Computed values

1. NbW in Cmmm: PET-MAD-S 1.6 (machine-learned potential) volume 16.9 A^3/atom
2. ZrTiO$_{4}$ (zirconium titanate) in I-4m2: PBEsol volume 12.8 A^3/atom
3. rock-salt tin monotelluride: MACE-MPA-0 (machine-learned potential) volume 32.7 A^3/atom; vs observed: volume 31.55 Å³/atom (diffraction)
4. B2NP in P3m1: PET-OMAD-S (machine-learned potential) volume 8.7 A^3/atom
5. SnPtS4 in P2/m: PBE+D3(BJ) volume 20.0 A^3/atom
6. PbSe (lead monoselenide) in I4/mmm: LDA volume 27.4 A^3/atom; vs observed: PbSe (Fm-3m): volume 28.45 Å³/atom (120 K, diffraction)
7. PtNiSi2 in Pmc21: PET-MAD-S 1.6 (machine-learned potential) volume 13.4 A^3/atom
8. BaSrTi$_{2}$O$_{6}$ (BST 50/50) in Amm2: PBE volume 12.8 A^3/atom
9. CoNi2SiGe5 in Imm2: PBE volume 15.2 A^3/atom
10. Na$_{4}$B$_{2}$O$_{5}$ in C2/c: MACE-MPA-0 (machine-learned potential) volume 11.9 A^3/atom; vs observed: volume 11.42 Å³/atom (diffraction)
11. CsTlBi$_{2}$O$_{4}$ in C2: MACE-MPA-0 (machine-learned potential) volume 26.6 A^3/atom
12. SrSi$_{2}$ (strontium disilicide) in R-3m: PET-MAD-S 1.6 (machine-learned potential) volume 25.0 A^3/atom; vs observed: SrSi2 (P4332): volume 23.26 Å³/atom (diffraction)
13. HfPdSi in Pnma: PET-MAD-S 1.6 (machine-learned potential) volume 16.0 A^3/atom; vs observed: volume 16.05 Å³/atom (diffraction)
14. zinc-blende gallium monophosphide in F-43m: PET-MAD-S 1.6+D3(BJ) (machine-learned potential) volume 19.9 A^3/atom; vs observed: volume 20.24 Å³/atom (diffraction)
15. ScTaO4 in Cmmm: SevenNet-0 (machine-learned potential) volume 12.2 A^3/atom
16. spinel trizirconium tetranitride: PBEsol volume 13.4 A^3/atom; vs observed: Zr3N4 (I-43d): volume 10.94 Å³/atom (diffraction)